Simulation summary

Within SevenNet-0 (machine-learned potential), Ta2W3C5 [P-6m2] is found to have a volume of 11.1 Å³/atom.
SnCuZr2 [P4/mmm] was studied in HSE12s, where its B0 equals 109 GPa.
Hf3Cu2Zn [P4/mmm] was studied in PBEsol, where its minimum optical phonon frequency ω_min at the Γ point (imaginary modes negative) equals 69.84 cm⁻¹.
Within r2SCAN, ordered Mg2PtIn0.5Al0.5 [P-6m2] is found to have a volume of 18.7 Å³/atom.
Within vdW-DF3-opt2, GaIrMg [I4mm] ((001) biaxial strain, ε = +2%) is found to have a density of states N(E) averaged over approximately EF ± 0.2 eV of 0.503 states/eV per atom, a Fermi velocity averaged over the Fermi surface of 3.657 10⁵ m/s, an E(ε) − E(0) of 5.854 meV per atom and a mean in-plane stress σ∥ (positive = tensile) of 3.051 GPa.
RuSc2PbO6 [R3] was studied in LDA, where its density of states N(E) averaged over approximately EF ± 0.2 eV equals 0.503 states/eV per atom, its near-EF spin polarization equals -89.20 % and its maximum local spin moment equals 1.369 Bohr magnetons.
Al4PAs2Sb [R3m] was studied in PET-OMAD-S (machine-learned potential), where its elastic stiffness constant C44 equals 30.29 GPa, its Voigt-Reuss-Hill Poisson ratio ν_VRH equals 0.282, its Vickers hardness (empirical model) equals 5.024 GPa, its polycrystalline longitudinal elastic wave velocity vl equals 5.517 km/s, its S-wave velocity of the polycrystalline material equals 3.039 km/s and its elastic-constant Debye temperature TD equals 351.3 K.
Within PET-OMAD-S (machine-learned potential), Sn2PbTe2Se [C2] is found to have a ΔHf of -0.36 eV atom⁻¹.
InGa4BAs6 [P3m1] was studied in PBEsol, where its minimum optical phonon frequency ω_min at the Γ point (imaginary modes negative) equals 34.14 cm⁻¹.
Within r2SCAN, BaSr3O4 [Pm-3m] (-1% biaxial strain in the (001) plane) is found to have a minimum optical phonon frequency ω_min at the Γ point (imaginary modes negative) of 69.46 cm⁻¹.
Within SCAN, AlO [I4/mmm] is found to have a volume of 12.7 Å³/atom.
Within HISS, ZrNbTi2Si4 [Pm] is found to have a density of states N(E) averaged over approximately EF ± 0.2 eV of 0.360 states/eV per atom.
ZnAgPdCa [R3m] was studied in PBEsol, where its density of states N(E) averaged over approximately EF ± 0.2 eV equals 0.388 states/eV per atom, its Fermi velocity averaged over the Fermi surface equals 8.200 10⁵ m/s, its Voigt–Reuss–Hill shear modulus equals 25.67 GPa, its isotropic Young's modulus in the Voigt–Reuss–Hill (VRH) scheme equals 66.61 GPa, its elastic stiffness constant C11 equals 126.9 GPa and its elastic stiffness constant C12 equals 60.03 GPa.
Within Hartree-Fock, HgSb2Se2Cl2 [C2/m] (+2.4% biaxial strain in the (001) plane) is found to have a calculated minimum vertical band gap of 5.702 eV.
Within AM05, AlLaF6 [Fm-3m] is found to have a calculated minimum vertical band gap of 6.586 eV.
Measurements on unstrained InS (Pnnm) find a highest zone-centre phonon of 317.6 cm⁻¹ (single crystal, 300 K, Raman scattering). InS [Pnnm] (+1% biaxial strain in (100), no Poisson relaxation) was studied in r2SCAN (remark: without LO-TO splitting), where its highest phonon wavenumber at q = 0 (without LO–TO splitting) equals 333 cm⁻¹.
In2ScYN4 [R3m] (-3% strain along the [0001] axis, no transverse cell relaxation) was studied in PET-OMat-S (machine-learned potential), where its E(ε) − E(0) equals 11.61 meV per atom and its uniaxial tensile stress (negative in compression) equals -9.579 GPa.
As measured, unstrained GaS (P63/mmc) has a thermal conductivity of 10 W/(m K) (single crystal, in the basal plane, 295 K, steady-state heat flow). GaS [R-3m] (-1% axial strain in the [0001] direction) was studied in rev-vdW-DF2, where its minimum optical phonon frequency ω_min at the Γ point (imaginary modes negative) equals 73.29 cm⁻¹, its lattice thermal conductivity (κxx + κyy + κzz)/3 at 300 K equals 18.87 W/(m K), its κ_lat ⊥ c at 300 K equals 26.72 W/(m K), its lattice contribution to the c-axis thermal conductivity at 300 K equals 3.174 W/(m K) and its orientation-averaged phonon thermal conductivity at 300 K for isotopically pure material equals 19.78 W/(m K).
In7N3Sb4 [R3] was studied in PBEsol, where its B0 equals 67 GPa.
Nb2TaHfC4 [Cmmm] was studied in PBEsol (remark: without LO-TO splitting), where its highest phonon wavenumber at q = 0 (without LO–TO splitting) equals 707 cm⁻¹.
VCa2AsO7 [Cm] (-0.5% axial strain in the [100] direction) was studied in r2SCAN, where its E(ε) − E(0) equals 0.124 meV per atom and its uniaxial tensile stress (negative in compression) equals -0.541 GPa.
Within OFR2, AlNiMnTi [F-43m] is found to have a ΔHf of -0.47 eV atom⁻¹.
RhMg2 [C2/c] was studied in HISS, where its density of states N(E) averaged over approximately EF ± 0.2 eV equals 0.328 states/eV per atom.
Sn3ZnO4 [Amm2] (-3% biaxial strain in the (001) plane) was studied in r2SCAN0, where its calculated electronic band gap equals 1.90 eV.